[r2SCAN] cadmium titanium oxide (No. 26): volume = 11 Å³ per atom; vs experiment: CdTiO3 (Pna21): volume 11.03 Å³/atom (diffraction)